Simulation summary

crystal & symmetry & case & functional & remark & result & measured \\
\hline
CdMg$_{2}$S$_{2}$O & Cm & - & HSE06 & - & electron effective mass m* 0.27 m_0 & - \\
CdHgZn2S4 & P-42m & - & DD-RSH-CAM & - & calculated minimum direct energy gap 2.429 eV & - \\
LaCo2Ga5 & Immm & - & SG4 & - & volume 16 Å³/atom & - \\
rock-salt KF & - & +0.8% biaxial strain in the (111) plane & r²SCAN & - & lowest optical phonon frequency at Γ (imaginary shown as negative) 192.4 cm-1 & - \\
B$_{4}$N$_{2}$PAs & P3m1 & at 12 GPa & PBEsol & - & lowest optical phonon frequency at Γ (imaginary shown as negative) 129.4 cm-1 & - \\
InGa$_{2}$NAs$_{2}$ & Imm2 & - & rMS-RPBEl & - & E$_{form}$ 0.0 eV atom⁻¹ & - \\
Ga2TaNbO8 & P2 & - & HSE06 & - & E$_{form}$ -2.5 eV atom⁻¹ & - \\
LaAu$_{4}$ & I4/mmm & - & HSEsol & - & near-Fermi-level density of states (DOS, window half-width ≈ 0.4 eV) 0.313 states/eV per atom & - \\
TiRu$_{3}$C$_{2}$N$_{2}$ & I4/mmm & - & r²SCAN & - & volume 10 Å³/atom & - \\
NiAs-type NbS & - & -1.5% biaxial strain in the (10-10) plane & vdW-DF3-opt1 & - & lowest optical phonon frequency at Γ (imaginary shown as negative) 153.2 cm-1 & - \\
MgCu$_{2}$B$_{2}$ & I4/mmm & - & MACE-MPA-0 (machine-learned potential) & without LO-TO splitting & highest Γ-point phonon frequency 717 cm-1 & - \\
delafossite ScCuO$_{2}$ & R$\bar{3}$m & +1% biaxial strain in the (11-20) plane & HSE06 & - & calculated bandgap 3.6 eV & unstrained ScCuO2 (3-layer polytype, R-3m): optical gap = 3.88 eV (powder, UV-vis absorption spectra) \\